Calculated properties

HSE06 run on Co1 Fe2 (space group No. 139), under 4 GPa finished: volume = 11.7 Å³/atom
r2SCAN-L run on CuAl2 (space group Immm) finished: volume = 14.2 Å³/atom; vs measured: CuAl2 (I4/mcm): volume 14.96 Å³/atom (diffraction)
SevenNet-0 (machine-learned potential) run on Na2 O2 Zn1 (space group No. 166) (remark: doubtful: it relaxed to a cell whose proportions differ from the given one's by over 8%) finished: volume = 17.7 Å³/atom
PBEsol run on Pt2 S1 Se1 (space group No. 115) finished: volume = 19.7 Å³/atom
PET-OMat-S (machine-learned potential) run on C2 Ge1 Pb2 Sn1 (space group No. 119) finished: volume = 22.6 Å³/atom
HISS run on Al1 Nb1 Pd2 (space group No. 123), under 6 GPa finished: volume = 14.5 Å³/atom
CAM-B3LYP run on Cd2AsI (space group I-42d), at 2 GPa finished: volume = 32.8 Å³/atom
SCAN+rVV10 run on Ag4 Ca1 Pd1 (space group No. 216), biaxial ε_∥ = +1%, (111) plane finished: volume = 18.9 Å³/atom
r2SCAN run on Al5 Mo3 Ni3 Ti1 (space group No. 35) finished: volume = 13.6 Å³/atom
r2SCAN run on Ag1 Al1 Zr1 (space group No. 187), +0.75% [0001] uniaxial strain finished: volume = 18.7 Å³/atom
PET-OMAD-S (machine-learned potential) run on Pd2 Sn1 Zr1 (space group No. 194) finished: volume = 18.1 Å³/atom
r2SCAN run on F4 P1 Tl1 (space group No. 5) finished: volume = 18.1 Å³/atom
r2SCAN run on Rh1 W1 (space group No. 51) finished: volume = 14.6 Å³/atom
PBEsol run on Cu1 Hf1 Rh1 Zn1 (space group No. 119) finished: volume = 14.6 Å³/atom
r2SCAN+D3(BJ)-ATM run on Ir1 Na1 S2 (space group No. 164) finished: volume = 17.7 Å³/atom
mBEEF run on NbVC (space group P4/nmm) finished: volume = 12.0 Å³/atom
r2SCAN+SOC run on C3 Hf2 Ta1 (space group No. 139) finished: volume = 11.9 Å³/atom
MACE-MPA-0 (machine-learned potential) run on Ni2CuSb (space group Fm-3m) finished: volume = 13.3 Å³/atom
r2SCAN run on Cd1 Li2 Mg1 Sb2 (space group No. 115) finished: volume = 24.6 Å³/atom
PET-MAD-S 1.6 (machine-learned potential) run on C3 Nb2 Zr1 (space group No. 71) finished: volume = 11.8 Å³/atom
TPSS run on InAlMo2O8 (space group P-3m1), +1% biaxial strain in the (0001) plane finished: volume = 16.8 Å³/atom
r2SCAN-L run on ZrTiTa2Si2 (space group P4mm) finished: volume = 17.4 Å³/atom
r2SCAN run on Nb5 Ti1 (space group No. 187) finished: volume = 18.1 Å³/atom
LDA run on Bi1 Cu2 In4 Sb1 Te4 (space group No. 21) finished: volume = 31.2 Å³/atom
PBEsol run on As1 Ca1 Cu1 (space group No. 129) finished: volume = 18.8 Å³/atom
PBEsol+U run on F6 Mn1 Rb2 Ta1 (space group No. 225) finished: volume = 15.7 Å³/atom
HSE06+D3(BJ) run on Sb2 Se5 Si2 Te1 (space group No. 1), under 1 GPa finished: volume = 25.0 Å³/atom
PBEsol run on Cd1 In4 Mg1 O8 (space group No. 216) finished: volume = 13.4 Å³/atom
PBEsol run on Al2 Se3 Te1 Zn1 (space group No. 1) finished: volume = 25.2 Å³/atom
r2SCAN run on Al1 Ga1 N1 P1 (space group No. 156), +3% [0001] uniaxial strain finished: volume = 15.8 Å³/atom
r2SCAN run on PdSe2 (space group Pbca) finished: volume = 20.2 Å³/atom; vs measured: volume 21.20 Å³/atom (diffraction)
EAM (force field) run on Au1 Pd4 (space group No. 12) finished: volume = 15.2 Å³/atom